Calculated properties

1. InAuSeTe (#160): SevenNet-0 (machine-learned potential) volume 31.4 A^3/atom
2. SnSi4Ge5 (Cm), +1.2% biaxial strain in the (010) plane: GFN1-xTB (tight binding) volume 24.3 A^3/atom
3. LiLa2RuO6 (P21/c), -0.75% biaxial strain in the (010) plane: PBE volume 12.6 A^3/atom [lab value: unstrained LiLa2RuO6 (P21/c): volume 12.20 Å³/atom (diffraction)]
4. HfGe₂SiO₈ (#65): PBEsol volume 9.7 A^3/atom
5. ordered CsSn₀.₅Ge₀.₅I₃ (#83): WC volume 43.1 A^3/atom
6. Sn₃Cu₂Ni₆Pd (#164), at 6 GPa: PET-MAD-S 1.6 (machine-learned potential) volume 12.8 A^3/atom
7. B1 aluminum nitride: PBE volume 8.4 A^3/atom [lab value: AlN (P63mc): volume 10.43 Å³/atom (diffraction)]
8. Ta2Mo2O11 (R-3m), at 8 GPa: LDA volume 12.5 A^3/atom
9. rock-salt scandium arsenide (#225): PBEsol volume 19.9 A^3/atom [lab value: volume 20.39 Å³/atom (diffraction)]
10. Hg2Cd2O3Te (P4/mmm): MACE-MPA-0 (machine-learned potential) volume 19.4 A^3/atom
11. hafnium pyrovanadate (#205): PET-OMat-S (machine-learned potential) volume 18.1 A^3/atom [lab value: volume 16.77 Å³/atom (diffraction)]
12. VZrSi₂ (#26): PBE volume 15.7 A^3/atom
13. FeAsCl (Pmn21): PBE volume 16.8 A^3/atom
14. B-type yttrium oxide: SevenNet-0 (machine-learned potential) volume 14.1 A^3/atom [lab value: Y2O3 (Ia-3): volume 14.90 Å³/atom (295 K, diffraction)]
15. Ni3Sn2Bi2 (C2/m), +1.5% biaxial strain in the (001) plane: PBEsol volume 19.2 A^3/atom
16. MnLiKS₂ (#119): PET-OMat-S (machine-learned potential) (remark: not the ground state) volume 22.0 A^3/atom
17. SnHfO₄ (#65), -1% biaxial strain in the (001) plane: PBEsol volume 12.2 A^3/atom
18. W2MoO9 (P-3m1): r2SCAN volume 13.7 A^3/atom
19. La2AlGaO6 (R-3), at 10 GPa: MACE-MPA-0 (machine-learned potential) volume 11.1 A^3/atom
20. B1 silver bromide: revPBE volume 26.8 A^3/atom [lab value: volume 24.07 Å³/atom (diffraction)]
21. luzonite-type In3GaAs4 (P-43m), -1.5% uniaxial strain along [110]: PET-OMAD-S (machine-learned potential) volume 26.6 A^3/atom
22. Nb3VN4 (Pm-3m): MACE-MPA-0 (machine-learned potential) volume 10.5 A^3/atom
23. ordered Mg₀.₅Zn₀.₅S (#8), +2.4% biaxial strain in the (001) plane: PBE volume 22.2 A^3/atom
24. ordered GaP₀.₄As₀.₆ (#119): PET-MAD-S 1.6 (machine-learned potential) volume 21.8 A^3/atom